BaZnGaF7 (P21/c): theory against experiment

Volume
- calculated, DFT (r2SCAN): 13.1 Å³/atom
- calculated, r2SCAN0: 12.92 Å³/atom
- expt.: 13.11 Å³/atom (295 K, diffraction)